RbAuS (Cmcm) | PET-OMAD-S (machine-learned potential) | average volume per atom 29.4 Å³ per atom; vs observed: volume 29.63 Å³/atom (diffraction)
Sr2PbO4-type Cd2SnO4 | HISS | calculated bandgap energy 3.17 eV
SrGa2B2N (I4/mmm) | SevenNet-0 (machine-learned potential) | formation enthalpy -0.38 eV per atom
BaCaSe2 (P4/mmm) | DFT-r2SCAN | theoretical density 4.342 g cm⁻³ | mean NN distance 3.174 Å | mean nearest-neighbour (NN) distance of barium for a coordination number of 6 3.177 Å | mean nearest-neighbour (NN) distance of calcium for a coordination number of 6 3.177 Å
K2PbHfTe4 (P2/m, No. 10), external pressure of 1 GPa | PET-OMAD-S (machine-learned potential) (remark: without LO-TO splitting) | highest optical phonon frequency at Γ 161 cm⁻¹
SrPdH6 (R-3m), -2.25% uniaxial strain along [0001] | DFT-PBEsol | strain-induced change in total energy 0.845 meV atom⁻¹ | uniaxial normal stress (compression negative) -1.227 GPa
Hg2ZnSeTe2 (Imm2, No. 44), uniaxial [100] strain of -3.6% | Stillinger-Weber (force field) | lowest optical-branch frequency at the BZ center (negative for an imaginary mode) 45.47 cm⁻¹
Kr (Pm-3n), at 6 GPa | rVV10 | lowest optical-branch frequency at the BZ center (negative for an imaginary mode) 43.65 cm⁻¹